compound & space group & case & theory & result & lab value \\
\hline
HfTiO4 & I41md & +1.2% uniaxial strain along [001] & r2SCAN meta-GGA & volume 12 Å³/atom & - \\
Ti2V3Pd & R-3m & - & AM05 & formation energy -0.2 eV/atom & - \\
GaMnGe & #129 & -2.4% biaxial strain in the (100) plane & HISS & magnetic moment 1.3 μB/atom & unstrained GaMnGe (P4/nmm): saturation moment per atom = 0.5533 μB (4.2 K, saturation magnetization) \\
Zn$_{2}$AgLa & #166 & - & r²SCAN+SOC & volume 22 Å³/atom & - \\
GeBi$_{4}$Te$_{7}$ & #164 & -3% biaxial strain in the (0001) plane, other dimensions held & M06 & computed band gap 1.4 eV & unstrained GeBi4Te7 (P-3m1): band gap = 0.22 eV (0 K) \\
GaYF$_{6}$ & #225 & +1% biaxial strain in the (001) plane & DFT (PBEsol) & volume 17 Å³/atom & - \\
IrLaGe & #109 & - & r2SCAN meta-GGA & resistivity at 300 K 82 μΩ cm & - \\
GaNb & #65 & - & r2SCAN meta-GGA & volume 16 Å³/atom & - \\